{"formula": "HfVS4", "sg": "C2/m", "xc": "r2SCAN+rVV10", "net spin moment [μB/atom]": 0.2}
{"formula": "B-type Sc2O3", "sg": "C2/m", "case": "(010) surface, ending in Sc2O3 over Sc2O3, from the bulk band edges", "xc": "r2SCAN meta-GGA", "ionisation energy [eV]": 5.4}
{"formula": "AgIn0.65Al0.35Te2", "sg": "I-42d", "case": "random substitutional alloy", "xc": "r2SCAN+rVV10", "mean In–Te NN distance [Å]": 2.80, "mean Al–Te NN distance [Å]": 2.64}
{"formula": "rock-salt LaP", "sg": "Fm-3m", "case": "interstitial lithium (Li_i), in the growth that favours it most", "xc": "r2SCAN+rVV10 with HSE06 band edges", "remark": "Its formation energy is below zero at every Fermi level, so either the crystal takes up this defect in bulk, or a competing phase that would limit it isn't listed", "formation energy with the Fermi level at midgap [eV]": -0.33}
{"formula": "BaFe2As2(103) surface", "sg": "I4/mmm", "case": "terminated by Fe over As", "xc": "r2SCAN meta-GGA", "sphere-integrated magnetisation of the outermost iron atoms [Bohr magnetons]": 2.95}
{"formula": "α-Al2O3", "sg": "R-3c", "case": "complex of a carbon-for-aluminum substitution and a chlorine-for-oxygen substitution (C_Al–Cl_O)", "xc": "HSE06 hybrid DFT", "remark": "a lower state of C_Al–Cl_O(+3) may be missing; C_Al–Cl_O can rearrange into a lower defect", "ε(+2/+3) − Ev [eV]": 0.64, "Ec − ε(+2/+3) [eV]": 7.47}
{"formula": "ordered CdTe0.25Se0.75(10-116) surface", "sg": "R3m", "case": "terminated by Cd4TeSe3 over Cd4TeSe3, from the bulk band edges", "xc": "r2SCAN+rVV10", "CBM depth below vacuum [eV]": 4.9}
{"formula": "CsTmZnTe3(001) surface", "sg": "Cmcm", "case": "terminated by a half layer of CsZnTe over Te, from the bulk band edges", "xc": "HSE06 hybrid DFT", "remark": "4f levels left out", "CBM depth below vacuum [eV]": 2.6}
{"formula": "Hf5AlSn2(101) surface", "sg": "I4/mcm", "case": "terminated by Hf over Sn", "xc": "r2SCAN meta-GGA", "E_surf [J/m^2]": 1.8}
{"formula": "Ni2Si0.5Ge0.5O4", "sg": "Fd-3m", "case": "random substitutional alloy", "xc": "r2SCAN+U", "ΔE_mix [meV/atom]": 1.7, "regular solution parameter Ω [eV per shared site]": 0.047, "net spin magnetization [μB/atom]": 0.00, "crystallographic density Dx [g cm⁻³]": 5.69, "(V − V_Vegard)/V_Vegard [%]": 0.0}
{"formula": "InAlS2", "sg": "C2/m", "xc": "r2SCAN+rVV10", "E_hull [meV/atom]": 78, "E_coh per atom [eV atom⁻¹]": 4.07, "crystallographic density Dx [g cm⁻³]": 3.53}
{"formula": "ilmenite MgSnO3(0001) surface", "case": "terminated by Mg over 3 O", "xc": "r2SCAN meta-GGA", "E_surf [J/m^2]": 1.1}
{"formula": "ZnAlPSe", "sg": "R3m", "case": "magnesium-for-aluminum substitution (Mg_Al), in the growth that favours it most", "xc": "r2SCAN with HSE06 band edges", "remark": "further charges may be stable", "defect formation energy of the 0 charge state for EF at the valence band edge [eV]": 1.82, "defect formation energy of the -1 charge state for EF at the valence band edge [eV]": 2.14}
{"formula": "CrTa2O6", "sg": "P42/mnm", "xc": "r2SCAN meta-GGA", "atomic volume [Å³ per atom]": 11, "lab value": "volume = 11.64 Å³/atom (diffraction)"}
{"formula": "BaSr2As2", "sg": "P-3m1", "case": "Se on As's site", "xc": "HSE06 hybrid DFT", "ε(0/+1) − Ev [eV]": 1.98, "Ec − ε(0/+1) [eV]": 0.04}
{"formula": "ordered Hf0.5Zr0.5O2", "sg": "Pc", "case": "complex of a lanthanum-for-zirconium substitution and a nitrogen-for-oxygen substitution (La_Zr–N_O), an ordered alloy", "xc": "HSE06 hybrid DFT", "remark": "shallow levels aren't counted", "most negative stable charge state [e]": -2}
{"formula": "Cu1.917Ag1.083PSe4", "sg": "Pmn21", "case": "random substitutional alloy", "xc": "HSE06 hybrid DFT", "theoretical bandgap energy [eV]": 1.1}
{"formula": "strontianite (SrCO3)", "sg": "Pnma", "case": "(100)-oriented surface, terminated by CO3 over 2 Sr", "xc": "r2SCAN meta-GGA", "E_surf [J/m^2]": 0.6}
{"formula": "Sr3Te2S", "sg": "I4/mmm", "case": "tellurium vacancy (V_Te)", "xc": "r2SCAN+rVV10 with HSE06 band edges", "remark": "further charges may be stable", "N_unpaired (q = +2)": 0.00, "N_unpaired (q = +1)": 1, "N_unpaired (q = 0)": 0.00}
{"formula": "ordered Cd0.25Zn0.75Se", "sg": "P-43m", "case": "indium-for-cadmium substitution (In_Cd), in the growth that favours it most", "xc": "r2SCAN with HSE06 band edges", "formation energy with the Fermi level at midgap [eV]": -0.25}
{"formula": "monoclinic ZrO2", "sg": "P21/c", "case": "B on Zr's site", "xc": "DD-RSH-CAM", "ε(-1/0) − Ev [eV]": 1.76, "Ec − ε(-1/0) [eV]": 4.52}
{"formula": "Tl4SiS4", "sg": "Cc", "case": "Cl on S's site, site 4a at 0.35 0.35 0.63", "xc": "r2SCAN+rVV10 with HSE06 band edges", "remark": "further charges may be stable", "ε(-1/+1) − Ev [eV]": 1.85, "Ec − ε(-1/+1) [eV]": 0.59}
{"formula": "ordered GeSe1.5S0.5(40-1) surface", "sg": "Cm", "case": "terminated by Se over Se, from the bulk band edges", "xc": "HSE06 hybrid DFT", "CBM depth below vacuum [eV]": 4.3}
{"formula": "stannite Ag2CdGeSe4(103) surface", "case": "terminated by Se over Ge, from the bulk band edges", "xc": "r2SCAN+rVV10", "ionisation energy [eV]": 5.5}
{"formula": "KAu(IO3)4", "sg": "C2", "case": "potassium vacancy (V_K)", "xc": "r2SCAN with HSE06 band edges", "remark": "further charges may be stable", "zero-phonon energy for electron capture at a centre of charge 0 [eV]": 2.50, "relaxation energy for electron capture in charge state 0 [eV]": 1.41, "average phonon energy for electron capture in charge state 0 [meV]": 47, "HR factor S, lower limit (e⁻ capture, charge state 0)": 30.0, "classical nonradiative multiphonon (NMP) barrier for electron capture in charge state 0 [eV]": 0.21, "vertical emission energy for radiative electron capture by the 0 state [eV]": 1.09}
{"formula": "La2Ru3Ge5", "sg": "Ibam", "case": "neutral germanium vacancy (V_Ge), site 4b at 0.5 0 0.25, Ge-rich", "xc": "r2SCAN meta-GGA", "defect formation energy [eV]": 2.0}
{"formula": "4H-SiC", "case": "complex of a sulfur-for-carbon substitution and a carbon vacancy (S_C–V_C)", "xc": "HSE06 hybrid DFT", "remark": "S_C–v_C(+4) may not be converged", "M_tot (q = +4) [Bohr magnetons]": 0}
{"formula": "TlYTe2", "sg": "R-3m", "case": "(10-14) surface, ending in Te over TlY, from the bulk band edges", "xc": "HSE06 hybrid DFT", "ionisation energy [eV]": 4.1}
{"formula": "Hf0.63Zr0.37Se2", "sg": "P-3m1", "case": "random substitutional alloy", "xc": "r2SCAN+rVV10", "atomic volume [Å³ per atom]": 25}
{"formula": "Ba3Si2B6O16", "sg": "P-1", "case": "oxygen vacancy (V_O), site 2i at 0.37 0.95 0.2", "xc": "r2SCAN with HSE06 band edges", "remark": "further charges may be stable", "ZPL for capture of a valence-band hole (initial charge state +1) [eV]": 3.87, "Franck–Condon shift for hole capture at charge +1 [eV]": 2.44, "average phonon energy for hole capture in charge state +1 [meV]": 96, "lower bound to the Huang-Rhys S factor for hole capture at a centre in charge state +1": 25.4, "classical energy barrier for hole capture by multiphonon emission at charge +1 [eV]": 0.21, "emission maximum assuming radiative hole capture by a center of charge +1 [eV]": 1.43}
{"formula": "Ag3NbSe2S2", "sg": "Cmm2", "case": "titanium-for-niobium substitution (Ti_Nb), in the growth that favours it most", "xc": "r2SCAN+rVV10 with HSE06 band edges", "formation energy with the Fermi level at midgap [eV]": 0.18}
{"formula": "NdPd2Si2(101) surface", "sg": "I4/mmm", "case": "terminated by a half layer of Nd over Pd", "xc": "r2SCAN meta-GGA", "E_surf [J/m^2]": 1.6}